Boltzmann equation in r2SCAN run on ilmenite cadmium titanate [R-3] finished: off-diagonal share of the lattice thermal conductivity at room temperature from r2SCAN Boltzmann transport = 6.77 %, lattice thermal conductivity anisotropy ratio κ_max/κ_min at room temperature (BTE, r2SCAN) = 1.16, smallest eigenvalue of the κ_L tensor at room temperature (r2SCAN-BTE) = 5.59 W m⁻¹ K⁻¹, average phonon linewidth-to-frequency ratio at room temperature from the Boltzmann transport equation with r2SCAN = 2.88 %, average lattice thermal conductivity at room temperature (r2SCAN) = 6.2 W m⁻¹ K⁻¹
Boltzmann equation in r2SCAN run on langasite-type BTGS finished: off-diagonal share of the lattice thermal conductivity at room temperature from r2SCAN Boltzmann transport = 12.14 %, lattice thermal conductivity anisotropy ratio κ_max/κ_min at room temperature (BTE, r2SCAN) = 1.53, smallest eigenvalue of the κ_L tensor at room temperature (r2SCAN-BTE) = 2.61 W m⁻¹ K⁻¹, average phonon linewidth-to-frequency ratio at room temperature from the Boltzmann transport equation with r2SCAN = 2.38 %, average lattice thermal conductivity at room temperature (r2SCAN) = 3.07 W m⁻¹ K⁻¹
Boltzmann equation in r2SCAN run on La2HgS4 [C2/m] finished: off-diagonal share of the lattice thermal conductivity at room temperature from r2SCAN Boltzmann transport = 5.08 %, lattice thermal conductivity anisotropy ratio κ_max/κ_min at room temperature (BTE, r2SCAN) = 1.67, smallest eigenvalue of the κ_L tensor at room temperature (r2SCAN-BTE) = 1.92 W m⁻¹ K⁻¹, average phonon linewidth-to-frequency ratio at room temperature from the Boltzmann transport equation with r2SCAN = 2.14 %, average κ_L at room temperature (BTE, r2SCAN) = 2.72 W m⁻¹ K⁻¹
Boltzmann equation in r2SCAN run on SrSn2P2 [R-3m] finished: off-diagonal share of the lattice thermal conductivity at room temperature from r2SCAN Boltzmann transport = 1.83 %, mean relative phonon linewidth at room temperature (dispersion-corrected r2SCAN) = 1.0 %
Boltzmann equation in r2SCAN run on LiAgO [I4/mmm] finished: off-diagonal share of the lattice thermal conductivity at room temperature from r2SCAN Boltzmann transport = 4.21 %, lattice thermal conductivity anisotropy ratio κ_max/κ_min at room temperature (BTE, r2SCAN) = 1.41, smallest eigenvalue of the κ_L tensor at room temperature (r2SCAN-BTE) = 5.15 W m⁻¹ K⁻¹, average phonon linewidth-to-frequency ratio at room temperature from the Boltzmann transport equation with r2SCAN = 3.53 %, average lattice thermal conductivity at room temperature (r2SCAN) = 5.85 W m⁻¹ K⁻¹
Boltzmann equation in r2SCAN run on antifluorite potassium telluride finished: off-diagonal share of the lattice thermal conductivity at room temperature from r2SCAN Boltzmann transport = 3.00 %, lattice thermal conductivity anisotropy ratio κ_max/κ_min at room temperature (BTE, r2SCAN) = 1.00, smallest eigenvalue of the κ_L tensor at room temperature (r2SCAN-BTE) = 2.52 W m⁻¹ K⁻¹, average phonon linewidth-to-frequency ratio at room temperature from the Boltzmann transport equation with r2SCAN = 2.30 %, average κ_L at room temperature (BTE, r2SCAN) = 2.52 W m⁻¹ K⁻¹, isotropically averaged lattice contribution to the thermal conductivity for a crystallite size of 20 nm at room temperature (DFT, r2SCAN) = 1.19 W m⁻¹ K⁻¹
Boltzmann equation in r2SCAN run on BaGaIO6 [P312] finished: off-diagonal share of the lattice thermal conductivity at room temperature from r2SCAN Boltzmann transport = 2.52 %, lattice thermal conductivity anisotropy ratio κ_max/κ_min at room temperature (BTE, r2SCAN) = 1.60, smallest eigenvalue of the κ_L tensor at room temperature (r2SCAN-BTE) = 4.41 W m⁻¹ K⁻¹, average phonon linewidth-to-frequency ratio at room temperature from the Boltzmann transport equation with r2SCAN = 1.62 %, average lattice thermal conductivity at room temperature (r2SCAN) = 6.17 W m⁻¹ K⁻¹
Boltzmann equation in r2SCAN run on CaTm2Te4 [P2/m] finished: off-diagonal share of the lattice thermal conductivity at room temperature from r2SCAN Boltzmann transport = 3.05 %, lattice thermal conductivity anisotropy ratio κ_max/κ_min at room temperature (BTE, r2SCAN) = 2.29, smallest eigenvalue of the κ_L tensor at room temperature (r2SCAN-BTE) = 1.60 W m⁻¹ K⁻¹, mean phonon Γ/ω (r2SCAN, 300 K) = 1.3 %, average lattice thermal conductivity at room temperature (r2SCAN) = 2.77 W m⁻¹ K⁻¹
Boltzmann equation in r2SCAN run on Y3InN2 [P63/mmc] finished: off-diagonal share of the lattice thermal conductivity at room temperature from r2SCAN Boltzmann transport = 2.43 %, mean phonon Γ/ω (r2SCAN, 300 K) = 2.0 %
Boltzmann equation in r2SCAN+rVV10 run on ordered CdTe0.25Se0.25S0.5 [I-42m] finished: off-diagonal share of the lattice thermal conductivity at room temperature from r2SCAN Boltzmann transport = 2.12 %, lattice thermal conductivity anisotropy ratio κ_max/κ_min at room temperature (BTE, r2SCAN) = 1.12, smallest eigenvalue of the κ_L tensor at room temperature (r2SCAN-BTE) = 3.90 W m⁻¹ K⁻¹, average phonon linewidth-to-frequency ratio at room temperature from the Boltzmann transport equation with r2SCAN = 2.15 %, average κ_L at room temperature (BTE, r2SCAN) = 4.21 W m⁻¹ K⁻¹
Boltzmann equation in r2SCAN+rVV10 run on Y7Cu3Te12 [P1] finished: off-diagonal share of the lattice thermal conductivity at room temperature from r2SCAN Boltzmann transport = 13.30 %, lattice thermal conductivity anisotropy ratio κ_max/κ_min at room temperature (BTE, r2SCAN) = 1.91, smallest eigenvalue of the κ_L tensor at room temperature (r2SCAN-BTE) = 1.00 W m⁻¹ K⁻¹, average phonon linewidth-to-frequency ratio at room temperature from the Boltzmann transport equation with r2SCAN = 1.99 %, average κ_L at room temperature (BTE, r2SCAN) = 1.57 W m⁻¹ K⁻¹
Boltzmann equation in r2SCAN+rVV10 run on 2H-gallium(II) sulfide finished: off-diagonal share of the lattice thermal conductivity at room temperature from r2SCAN Boltzmann transport = 0.16 %, lattice thermal conductivity anisotropy ratio κ_max/κ_min at room temperature (BTE, r2SCAN) = 13.32, smallest eigenvalue of the κ_L tensor at room temperature (r2SCAN-BTE) = 3.07 W m⁻¹ K⁻¹, average phonon linewidth-to-frequency ratio at room temperature from the Boltzmann transport equation with r2SCAN = 0.47 %, average κ_L at room temperature (BTE, r2SCAN) = 28.24 W m⁻¹ K⁻¹ [experiment: thermal conductivity 10 W/(m K) (single crystal, in the basal plane, 295 K, steady-state heat flow)]